First-principles data

With r2SCAN, we obtain for a neutral hafnium-site vacancy (site 1 of 2) in ordered Hf₀.₄Zr₀.₄Ti₀.₂N in I4mm, #107 (50 atoms/cell) a mean outward shift of the defect site's first shell of neighbours of 0.110 Å and a largest shift of a host atom of 0.128 Å.
Calculations on CdSnO3 in R3c with HSE06 yield a computed band gap of 2.50 eV. In the lab, CdSnO3 (Pnma) shows an optical gap of 3.0 eV (at an unstated temperature).
Calculations on a neutral gold interstitial in Ba₆Au₂Al in Fmmm, #69 (27 atoms/cell) with r2SCAN yield a largest shift of a host atom of 0.151 Å.
With r²SCAN+SOC, we obtain for Ca6Zn5Ga in Cmmm (remark: doubtful: it includes the strain energy of another functional's geometry) a formation energy of -0.27 eV/atom.
Calculations on weberite-type Na₂NiCrF₇ with HSE06 yield a computed band gap of 5.10 eV.
With HSE12, we obtain for the (100) surface of NaNiO2 in Pmmn (4.2 Å film) a computed band gap of 2.04 eV.
Calculations on PbCGe₂Si₆ in Cm, #8 with HSE06 (remark: doubtful: it includes the strain energy of another functional's geometry) yield an energy of mixing from CGeSi3 and PbGeSi3 in the Imm2 structure of 79.04 meV/atom.
With HISS, we obtain for Ti₂FeIr₂PdGa₂ in P4̄m2, #115 a density of states within about 0.4 eV of the Fermi level of 0.199 states/eV per atom.